Simulation summary

crystal, space group, system, functional, remark, result, expt.
WHfN₂, "P6̄m2, hexagonal", -, rev-vdW-DF2, -, mean density of states in a window of roughly ±0.4 eV centred on EF 0.181 states/eV per atom, -
2H-SnS₂, -, "nanosheet, 1L nanosheet", HSEsol, -, calculated minimum direct energy gap 2.602 eV, bulk SnS2 (P-3m1): smallest direct gap = 2.88 eV (optical measurement)
K10Au2AsP3, P3m1, -, revPBE, -, excess enthalpy over a mechanical mixture of P63/mmc K₅AuAs₂ and P63/mmc K₅AuP₂ -0.079 meV per atom, -
NiAs-type CuSn, "P6₃/mmc, hexagonal", "(101̄0) face, t_film = 14.3 Å", DFT (PBEsol), -, WF 4.36 eV, -
NbTa₂C₃, "Immm, orthorhombic", -, PET-MAD-S 1.6 (machine-learned potential), -, transverse acoustic velocity vT in polycrystalline form 3.366 km/s; elastic-constant Debye temperature TD 498.5 K, -
AlIn₆, "C2/m, monoclinic", "(100) face, t_film = 17.5 Å", r2SCAN meta-GGA, -, γ_surf 0.37 J/m^2, -
NaNO₂, "Imm2, orthorhombic", "(010) face, t_film = 8.1 Å", DFT (PBEsol), -, EA 4.32 eV, -
NaSbO₂, "C2/c, monoclinic", -, r2SCAN meta-GGA, -, lattice parameter a 7.513 Å; lattice constant b 7.529 Å; c 5.544 Å; ρ 4.799 g cm⁻³; average nearest-neighbor distance 2.058 Å; conventional-cell β 128.7 deg, -
Ag2GaVTe4, I-4, "neutral V vacancy, 32-atom cell, from the pure elements", MACE-MPA-0 (machine-learned potential), -, formation energy E_f 0.79 eV, -
InSbSeTe₂, "R3m, rhombohedral", -, revPBE+D3(BJ), doubtful: it includes the strain energy of another functional's geometry, formation energy from the elements -0.21 eV/atom, -
Ni₈PtFe₃, "Pmmm, orthorhombic", "cobalt substitutional on nickel (CoNi) (site 1 of 5), doped with 3.12% cobalt", DFT (PBEsol), -, lattice parameter a 3.551 Å; lattice constant b 3.542 Å; c 10.56 Å; average distance from the dopant site to its 12 nearest neighbors 2.475 Å; volumetric strain based on volume per atom 0.053 %, -
Ba₂S₃, "I4₁md, tetragonal", "(110) face, t_film = 4.2 Å", optB88-vdW, -, EA 2.59 eV, -